Lattice constant c, by material and method

Ti2Ni2In (P42/mnm)
- lab: 6.232 Å (powder, X-ray diffraction)
- calculated, GGA-PBE: 6.245 Å
- calculated, GGA-PBEsol: 6.175 Å

HgSb2O6 (P-31m)
- lab: 4.81 Å (PbSb2O6 type)
- calculated, GGA-PBE: 5.024 Å

Ni2B (I4/mcm)
- lab: 4.244 Å (CuAl2 type)
- lab: 4.24 Å (CuAl2 type (C16))
- lab: 4.247 Å
- calculated, LDA: 4.174 Å
- calculated, revTPSS: 4.198 Å
- calculated, r²SCAN: 4.214 Å
- calculated, PBE0: 4.253 Å
- calculated, GGA-PBEsol: 4.21 Å
- calculated, PBE+D3: 4.213 Å
- calculated, rVV10: 4.285 Å
- calculated, vdW-DF3-opt2: 4.248 Å

USiS (P4/nmm)
- lab: 8.285 Å (diffraction)
- calculated, GGA-PBEsol: 7.831 Å

ThCr2Si2-type BaZn2P2
- lab: 13.228 Å (diffraction)
- calculated, GGA-PBEsol: 13.02 Å
- calculated, r²SCAN: 13.28 Å

NdOBiS2 (P4/nmm)
- lab: 13.464 Å (tetragonal P4/nmm)
- calculated, rev-vdW-DF2: 13.76 Å

YbAl2Ge2 (P-3m1)
- lab: 7.055 Å (293 K, diffraction)
- lab: 7.069 Å (powder, X-ray diffraction)
- calculated, r²SCAN: 6.878 Å

Li2ThN2 (P-3)
- lab: 5.547 Å (diffraction)
- lab: 5.536 Å
- calculated, r²SCAN: 5.5 Å